DFT results

Calculations on Sr2Pt4AgP3 (space group P-4m2) with N12 yield a volume per atom of 18 Å³ per atom.
Calculations on Ba2ScTaO6 (space group P4/mmm) (-1% uniaxial strain along [001]) with DFT-r2SCAN yield a volume per atom of 14 Å³ per atom.
Calculations on LaFeIrGa2 (space group I-4m2) with MACE-MPA-0 (machine-learned potential) (remark: doubtful: it relaxed to a cell whose proportions differ from the given one's by over 8%) yield a volume per atom of 19 Å³ per atom.
Calculations on CdZnGeSe4 (space group I-4) with DFT-HSE06 yield a volume per atom of 26 Å³ per atom.
With MACE-MPA-0 (machine-learned potential), we obtain for SiO2 (space group P6_222) (-1.2% uniaxial strain along [0001]) a volume per atom of 14 Å³ per atom. Measurements on unstrained SiO2 (P6222) find a volume of 13.23 Å³/atom (diffraction).
Calculations on Ba3Ta2CrO9 (space group P-3m1) (+1% uniaxial strain along [0001]) with DFT-PBEsol yield a volume per atom of 13 Å³ per atom.
With SevenNet-0 (machine-learned potential), we obtain for Mg2CdZnO4 (space group Cmmm) a volume per atom of 11 Å³ per atom.
Calculations on C4Cl3CoO4Si (space group R3) (at 4.5 GPa) with MACE-MPA-0+D3(BJ) (machine-learned potential) yield a volume per atom of 15 Å³ per atom.
Calculations on zinc-blende HgTe (-2% biaxial strain in the (110) plane) with DFT-r2SCAN yield a volume per atom of 35 Å³ per atom. As measured, unstrained HgTe (F-43m) has a volume of 34.01 Å³/atom (diffraction).
Calculations on Sc2Fe9Ga (space group P4/mmm) with DFT-PBEsol yield a volume per atom of 13 Å³ per atom.
Calculations on CaMg3Ti4N8 (space group P1) with PET-MAD-S 1.6 (machine-learned potential) yield a volume per atom of 13 Å³ per atom.
Calculations on MoNiAg2Al6 (space group Amm2) (at 6 GPa) with DFT-HSE06 yield a volume per atom of 14 Å³ per atom.
With MACE-MPA-0 (machine-learned potential), we obtain for V4CrS4 (space group I4/m) a volume per atom of 14 Å³ per atom.
With r2SCAN+D3(BJ)-ATM, we obtain for CH7P7O4 (space group Pc) (+2% biaxial strain in the (100) plane) a volume per atom of 15 Å³ per atom.
Calculations on SbO2IF8 (space group P21/c) with PET-MAD-S 1.6+D3(BJ) (machine-learned potential) yield a volume per atom of 13 Å³ per atom. Experiment gives it a volume of 14.60 Å³/atom (diffraction).
With DFT-r2SCAN, we obtain for ordered WGe0.5Sn1.5 (space group Cm) a volume per atom of 18 Å³ per atom.
With PET-MAD-S 1.6+D3(BJ) (machine-learned potential), we obtain for Hg2PbTe3 (space group Cmc2_1) a volume per atom of 38 Å³ per atom.
Calculations on HfZrMo2Si2 (space group Pmn2_1) with PET-MAD-S 1.6 (machine-learned potential) yield a volume per atom of 17 Å³ per atom.
Calculations on InAuSb (space group F-43m) with DFT (LDA) yield a volume per atom of 25 Å³ per atom.
With DFT-PBEsol, we obtain for Zr3ZnN2 (space group P6_3/mmc) a volume per atom of 14 Å³ per atom.
With PET-OMat-S (machine-learned potential), we obtain for Zr2Nb2Si3 (space group C2/m) a volume per atom of 18 Å³ per atom.
With DFT-PBEsol, we obtain for CuO (space group Cmce) (+1% uniaxial strain along [100]) a volume per atom of 10 Å³ per atom. When unstrained CuO (C2/c) is measured, the volume is 10.13 Å³/atom (diffraction).
With BEEF-vdW, we obtain for Rb2MnH4 (space group I4/mmm) (remark: not the ground state; doubtful: it relaxed to a cell whose proportions differ from the given one's by over 8%) a volume per atom of 18 Å³ per atom.
Calculations on LuInCl6 (space group C2/c) with vdW-DF-cx yield a volume per atom of 27 Å³ per atom.